Simulation summary

r2SCAN+D4 predicts that TiRh (space group P4/mmm) (remark: in its own antiferromagnetic order) has a magnetic moment per atom of 0.0 μB/atom.

DFT-r2SCAN predicts that CeNi2Al3 (space group P6/mmm) (remark: in its own antiferromagnetic order) has a magnetic moment per atom of 0.0 μB/atom.

r2SCAN0 gives Fe4O5 (space group Cmcm) a magnetic moment per atom of 0.5 μB/atom.

AM05 gives titanium beryllide (space group I4/mmm) a magnetic moment per atom of 0.0 μB/atom.

LAK predicts that T′-Nd2CuO4 (space group I4/mmm) (remark: in its own antiferromagnetic order; 4f moments left out) has a magnetic moment per atom of 0.0 μB/atom.

B3LYP predicts that NaCrSi2O6 (space group C2/c) has a magnetic moment per atom of 0.3 μB/atom.

r2SCANh gives alpha-Sm (space group R-3m) (remark: in its own antiferromagnetic order; 4f moments left out) a magnetic moment per atom of 0.0 μB/atom.

DFT-PBEsol predicts that Ba4Ru3O10 (space group Cmce) (remark: in its own antiferromagnetic order) has a magnetic moment per atom of 0.0 μB/atom.

DFT-r2SCAN predicts that cubic Laves phase LuFe2 has a magnetic moment per atom of 1.2 μB/atom. Experimentally, it has a saturation moment per atom of 0.99 μB (4.2 K, saturation magnetization).

vdW-DF2 gives EuB6 (space group Pm-3m) a magnetic moment per atom of 1.0 μB/atom. Measurements on it find a net moment of 1 μB/atom.

PBE0 gives tetragonal trinickel phosphide a magnetic moment per atom of 0.0 μB/atom.

rVV10 gives yttrium iron garnet (YIG) a magnetic moment per atom of 0.2 μB/atom. In the lab, Y3Fe5O12 (Ia-3d) shows a saturation moment per atom of 0.25 μB (garnet, approximate value).